{"formula": "Rb3OsSe4", "sg": "I4/mmm", "xc": "HSE06", "computed energy gap [eV]": 0.00}
{"formula": "HgBe3S3Te", "sg": "P3m1", "xc": "ωB97X", "computed energy gap [eV]": 5.83}
{"formula": "CsAgCdS2", "sg": "P2/c", "xc": "HSE06", "computed energy gap [eV]": 2.96, "experimental value": "CsAgCdS2 (alloy, I4/mmm): band gap = 2.42 eV (diffuse reflectance)"}
{"formula": "WHf2SSe5", "sg": "Cm", "xc": "HSE06+D3(BJ)", "computed energy gap [eV]": 0.00}
{"formula": "platinum disulfide", "sg": "R-3m", "case": "at 4 gigapascals", "xc": "vdW-DF2", "computed energy gap [eV]": 0.65, "experimental value": "PtS2 (P-3m1) at ambient pressure: band gap = 0.95 eV (layer-type structure)"}
{"formula": "CuCdGaS3", "sg": "Cc", "case": "P1-ordered, unlike-pair fraction 71%", "xc": "HSE06", "computed energy gap [eV]": 1.52}
{"formula": "ScSeF", "sg": "C2/m", "xc": "HSE06+D3(BJ)", "computed energy gap [eV]": 2.62}
{"formula": "Y5S6", "sg": "C2/m", "case": "+3.38% shear strain between [010] and [001]", "xc": "MS-PBEl", "computed energy gap [eV]": 0.00}
{"formula": "Li2MgI4", "sg": "Cmmm", "xc": "r²SCAN0", "computed energy gap [eV]": 5.33}
{"formula": "HfPt2Se3Te3", "sg": "P3m1", "xc": "r²SCAN+rVV10", "computed energy gap [eV]": 0.00}
{"formula": "ordered Sn0.5Ge0.5S2", "sg": "P-42c", "xc": "r2SCAN", "computed energy gap [eV]": 1.67}
{"formula": "CdPb5S2Se4", "sg": "P1", "xc": "HSE06", "computed energy gap [eV]": 1.01}
{"formula": "PdNiF6", "sg": "R-3", "case": "udud magnetic order", "xc": "r²SCAN0", "computed energy gap [eV]": 3.78}
{"formula": "PdAl2", "sg": "Fm-3m", "case": "(110) biaxial strain, ε = -1%", "xc": "PBEsol", "computed energy gap [eV]": 0.00}
{"formula": "ordered AgGe0.5Si0.5Te2", "sg": "Fmm2", "case": "+2% strain along [001], no Poisson relaxation", "xc": "PBEsol", "computed energy gap [eV]": 0.00}
{"formula": "ordered Si0.5Sn0.5", "sg": "P63mc", "xc": "PBEsol", "remark": "doubtful: the gap is so narrow that the bands may be crossed or inverted", "computed energy gap [eV]": 0.12}